Computed values

[DFT-HSE06] scandium hafnium tantalum oxide ScHf4TaO12 (space group P2_1, No. 4): density = 9.22 g/cm³, energy above competing phases = 15 meV/atom
[DFT-r2SCAN] ZrSiS (space group P4/nmm): shear modulus = 93 GPa, Young's modulus = 226 GPa
[r²SCANh] TlSr16Bi8Sc6RhO48 (space group P-1, No. 2): net magnetic moment = 0.00 μB per atom
[DFT-r2SCAN] Pb2RuIrO7 (space group Imma): density = 9.97 g/cm³, energy above competing phases = 15 meV/atom, cohesive energy = 4.68 eV/atom, states at Fermi level = 0.21 per eV per atom
[DFT-r2SCAN] MgB (space group R-3m): density = 2.31 g/cm³, cohesive energy = 4.08 eV/atom, states at Fermi level = 0.225 per eV per atom
[DFT-r2SCAN] Zr(CN2)2 (space group P42/mnm): calculated band gap = 2.09 eV
[DFT-r2SCAN] BaSc8As4Se6 (space group P2_1/m, No. 11): calculated band gap = 0.00 eV
[DFT-r2SCAN] Ag6Ga7O14 (space group R-3): shear modulus = 42 GPa, Young's modulus = 115 GPa
[r²SCAN+rVV10] lithium indium antimonide Li3InSb2 (space group I-42d, No. 122): shear modulus = 24 GPa, Young's modulus = 57 GPa
[r²SCAN+rVV10] ordered Mg0.5Hg0.5Te (space group R-3m, No. 166): net magnetic moment = 0.00 μB per atom
[r²SCAN+rVV10] Sn2AsTe (space group R-3m, No. 166): density = 6.35 g/cm³, cohesive energy = 3.21 eV/atom, states at Fermi level = 0.368 per eV per atom
[DFT-r2SCAN] NbCo5 intermetallic (space group P4/mmm, No. 123): density = 9.24 g/cm³, energy above competing phases = 52 meV/atom, cohesive energy = 5.00 eV/atom, states at Fermi level = 0.51 per eV per atom
[r²SCAN+rVV10] Rh3Pt3Sn2Bi4 (space group P-3m1), neutral Pt vacancy, Pt-rich: formation energy = 0.12 eV
[r²SCANh] K2Na2Bi2Si2O7(CO3)2 (space group C2, No. 5): formation energy = -2.06 eV per atom
[r²SCAN+rVV10] actinium chloride (space group P6_3/m, No. 176): volume = 28.6 Å³ per atom [lab value: volume 28.74 Å³/atom (diffraction)]
[DFT-r2SCAN] lead samarium zirconium oxide PbSm2ZrO7 (space group P2/c, No. 13), species: O2: energy to give off O2 = 1.55 eV per molecule, mass that the first step gives off as O2 = 1.2 %